Simulation summary

crystal, symmetry, lab value, functional, volume [Å³/atom]
K₉Pb, No. 176, -, DFT (r2SCAN), 67.0
LaIrGe₃, No. 107, -, DFT (r2SCAN), 20.0
NaAg₂TiS₄, No. 111, -, DFT (r2SCAN), 24.6
B1 caesium hydride, -, volume = 32.40 Å³/atom (diffraction), r2SCAN+rVV10, 31.1
RaPtO₃, No. 62, -, DFT (r2SCAN), 16.3
Rb₃Mn₄F₁₂, No. 47, -, DFT (r2SCAN), 14.9
Sc3Ir9B4, R-3m, -, DFT (PBE), 14.1
PdCuSn, No. 129, -, DFT (r2SCAN), 16.7
Rb4Ni3Cl10, I4/mmm, -, DFT (r2SCAN), 24.5
phosphorus(V) oxide (P₂O₅), No. 8, "P2O5 (Pnma): volume = 11.50 Å³/atom (233 K, diffraction)", r2SCAN+rVV10, 11.4
NaLiCuSb, F-43m, -, DFT (r2SCAN), 17.7
Re3S4Br, P-1, -, DFT (PBE), 25.0